Computed values

zirconium diselenide (ZrSe2) (R-3m) by vdW-DF2 -> formation energy -1.38 eV per atom
In5GaP3Sb3 (P3m1) by SG4 -> formation energy -0.05 eV per atom
lanthanum antimonide (LaSb) (P63/mmc) by DFT (PBEsol) -> formation energy -0.95 eV per atom [measured: LaSb (Fm-3m): formation enthalpy = -261.1 kJ/mol (300 K, direct-reaction isoperibol calorimetry)]
tantalum trisulfide (TaS3) (P21/m) by PET-OMat-S (machine-learned potential) (remark: doubtful: it includes the strain energy of another functional's geometry) -> formation energy -0.76 eV per atom
Ti4MgSiC2 (P-6m2) by DFT (PBEsol) -> formation energy -0.70 eV per atom
rubidium mercury titanium sulfide (Rb2Hg3Ti2S8) (P-1) by DFT (r2SCAN) -> formation energy -1.02 eV per atom
SnSiC4N8 (P-43m) by PET-OMat-S (machine-learned potential) -> formation energy -0.01 eV per atom
Fe6InSi (R-3m), spins ferromagnetic by DFT (PBEsol) -> formation energy -0.07 eV per atom